Computed values

Formula; Symmetry; Case; Theory; Remark; Result; measured
cubic MoCrSe6; Fm-3m, cubic; lattice fixed to that of MoCrS6; LDA; -; net moment 0.14 μB/atom; -
cubic indium monotelluride; Fm-3m, cubic; P = 3 GPa; PET-OMat-S (machine-learned potential); without LO-TO splitting; top optical phonon 89 cm-1; -
Ba2AlSbO6; P4/mmm; -; r²SCAN+D3(BJ)-ATM; -; volume 12.8 Å³/atom; -
Cd4Se3Te; Cm; +3.38% shear strain between [010] and [100]; HSE06@PBE; -; calculated smallest direct gap 1.031 eV; -
trigonal SiGe; P-3m1, trigonal; -; PBEsol; -; calculated smallest direct gap 0.616 eV; -
hexagonal Ni4GeSi; P-6m2, hexagonal; -; r²SCAN; -; "lattice constant a 3.925 Å; lattice constant c 4.988 Å; density 8.371 g/cm³; mean distance to the nearest neighbour 2.327 Å"; -
monoclinic In4P3As; Cm, monoclinic; +1.5% equibiaxial strain in (001), other strain components zero; HSE06@PBE; -; calculated smallest direct gap 0.770 eV; -
SrCaTi2O6; I4mm; -; PBEsol; -; energy of formation -3.24 eV/atom; -
GeSiC2; P3m1; +2% biaxial strain in the (0001) plane; GFN1-xTB (tight binding); -; calculated band gap 2.49 eV; -
tetragonal Ca2TiCrO6; P4/mmm, tetragonal; -; PET-OMat-S (machine-learned potential); -; volume 11.4 Å³/atom; -
WMoCSi; Pmm2; -; PBE; -; "transverse speed of sound in a polycrystal 3.296 km/s; elastic Debye temperature 466.5 K"; -
elpasolite cesium lithium yttrium chloride; -; -; PBE0@PBE; -; calculated smallest direct gap 7.312 eV; band gap = 7.5 eV (estimate from optical spectroscopy)
orthorhombic Hf3TiVN5; Imm2, orthorhombic; ε_[010] = +2%, uniaxial; PBE; doubtful; "density of states within about 0.2 eV of the Fermi level 0.560 states/eV per atom; energy relative to the unstrained cell 6.290 meV/atom; uniaxial stress, positive in tension 9.038 GPa"; -
trigonal NbZrTiN3; P3m1, trigonal; -; LAK; -; density of states within about 0.2 eV of the Fermi level 0.381 states/eV per atom; -
monoclinic InGaO3; C2/m, monoclinic; biaxial ε∥ = +3%, (001) plane; PBEsol; -; mean electron mass 0.20 m_e; -
tetragonal Ca2AlTaO6; P4/mmm, tetragonal; -; MACE-MPA-0+D3(BJ) (machine-learned potential); -; energy of formation -3.24 eV/atom; -
hexagonal NbSiC2; P6_3mc, hexagonal; -; SevenNet-0 (machine-learned potential); doubtful: it relaxed to a cell whose proportions differ from the given one's by over 8%; bulk modulus 186 GPa; -
rhombohedral In4AlAsSb4; R3m, rhombohedral; -; PET-OMAD-S (machine-learned potential); without LO-TO splitting; top optical phonon 309 cm-1; -
ScCu2GaO4; C2/m; -; LDA; doubtful: it includes the strain energy of another functional's geometry; energy of formation -2.07 eV/atom; -
orthorhombic niobium oxide phosphate; Pnma, orthorhombic; -; PET-OMat-S+D3(BJ) (machine-learned potential); -; volume 15.0 Å³/atom; volume = 14.25 Å³/atom (diffraction)
hexagonal YAgO2; P6_3/mmc, hexagonal; biaxial ε∥ = +3.6%, (0001) plane; PBE; -; "energy relative to the unstrained cell 22.22 meV/atom; mean in-plane stress, positive in tension 5.768 GPa"; -
orthorhombic Sr2YInTe5; Cmc2_1, orthorhombic; -; PET-OMAD-S (machine-learned potential); without LO-TO splitting; top optical phonon 203 cm-1; -
rhombohedral InB4As5; R3m, rhombohedral; -; GFN1-xTB (tight binding); -; volume 14.9 Å³/atom; -
cubic Sn5Ge3; P-43m, cubic; -; PBEsol; -; bulk modulus 49 GPa; -
Sc6InN7; R-3m; +3% biaxial strain in the (0001) plane; PET-MAD-S 1.6 (machine-learned potential); -; "energy relative to the unstrained cell 28.12 meV/atom; mean in-plane stress, positive in tension 12.42 GPa"; -
MgZnO2; R-3m; -0.5% biaxial strain in the (0001) plane; HSE06@PBE; -; calculated band gap 4.79 eV; Mg0.5Zn0.5O (alloy): band gap = 4.5 eV (film)
CuPt-ordered GaAlAs2; R3m; at 2 GPa; LDA; without LO-TO splitting; top optical phonon 376 cm-1; -
monoclinic Sc2InN3; C2/c, monoclinic; -; SevenNet-0 (machine-learned potential); -; energy relative to the Immm order -2.298 meV/atom; -
monoclinic Ge11C; Cm, monoclinic; -; MS2; -; density of states within about 0.4 eV of the Fermi level 0.095 states/eV per atom; -
rhombohedral Ge4SnSiN8; R3m, rhombohedral; biaxial ε∥ = +1%, (0001) plane; revPBE; -; mean electron mass 0.18 m_e; -
trigonal PbSbAsO6; P-31c, trigonal; +2.4% equibiaxial strain in (0001), other strain components zero; HSE06@PBE; -; calculated smallest direct gap 3.266 eV; -
CdNiO2; Fd-3m; -; MACE-MPA-0 (machine-learned potential); -; volume 11.4 Å³/atom; -